Calculated properties

formula	symmetry	case	theory	cell volume per atom [Å³/atom]	experiment
SnSi5	I-4m2, #119	+1.2% uniaxial strain along [110]	DFT (r2SCAN)	22	-
PbSiS2Se2	C2, #5	-	PET-OMAD-S (machine-learned potential)	27	-
lead tetroxide	P21/c, #14	-	vdW-DF3-opt1	18	Pb3O4 (Pbam): volume = 18.12 Å³/atom (5 K, diffraction)
IrRh2Mg3	Cmmm, #65	-	r²SCAN+rVV10	15	-
AlAg6Mg	P4/mmm, #123	-	r²SCAN+D3(BJ)	17	-
ordered Sn0.3Si0.7	I-4m2, #119	-1.5% uniaxial strain along [110]	DFT (r2SCAN)	24	-
AlAg	P2/m, #10	-	DFT (PBEsol)	16	AlAg (R-3m): volume = 17.18 Å³/atom (diffraction)
ordered RuGe0.2Si0.8	P4/mmm, #123	-	DFT (PBEsol)	13	-
Ca2InGaN2	P4mm	-	DFT (LDA)	16	-
ordered AuSn0.5Ge0.5Br3	R-3, #148	-	MACE-MPA-0+D3(BJ) (machine-learned potential)	31	-
TiTaNb2N4	P4mm	-	DFT (PBEsol)	10	-
ordered Hf0.5Zr0.5O2	I-4m2, #119	at 2.5 GPa	PET-OMat-S (machine-learned potential)	14	-
Bi2AgAu3	I4/mmm, #139	-	SevenNet-0 (machine-learned potential)	25	-
Sc4CdP4S	R3m, #160	-	DFT (r2SCAN)	26	-
ordered Ta1.5Nb0.5W3Ti	Immm, #71	-	DFT (r2SCAN)	17	-
ordered CeMnSi0.25Ge0.75	I4mm, #107	at 20 GPa	HISS	16	-
IrRbS2	R-3m, #166	-	DFT (LDA)	20	-
niobium arsenide	I41md, #109	-	N12	17	volume = 17.39 Å³/atom (diffraction)
Sc5InN6	P2/m	-	hybrid DFT (HSE06)	12	-
ordered PbSi1.5Ge1.5	Cm, #8	-	DFT (PBEsol)	25	-
SnCuNiMg	F-43m, #216	-	rev-vdW-DF2	15	-
SnYCu	P63mc, #186	-	OFR2	21	-
SiO2	P1	-	hybrid DFT (HSE06)	17	volume = 14.74 Å³/atom (diffraction)
Sc2CuSi2	P4/mbm	-	WC	16	-
Rb2SeCl6	Fm-3m, #225	-	r²SCAN+SOC	28	volume = 27.59 Å³/atom (diffraction)
MgZn2O3	I4/mmm	+1.5% biaxial strain in the (001) plane	DFT (PBEsol)	10	-
PtMgSrGe2	I-4m2, #119	+2.25% biaxial strain in the (001) plane	DFT (r2SCAN)	21	-
ordered HfSn0.5Si0.5O4	Cmm2, #35	-	PET-OMat-S (machine-learned potential)	11	-
Fr6H2BrCl3	Cm, #8	-3% biaxial strain in the (100) plane	PET-MAD-S 1.6 (machine-learned potential)	39	-
SnAu7	Fm-3m, #225	-	PET-MAD-S 1.6 (machine-learned potential)	18	-
BiVZr	I4/mmm, #139	-	DFT (r2SCAN)	22	-
Fe2Pb2OS2F2	I4/mmm, #139	-	HISS	17	-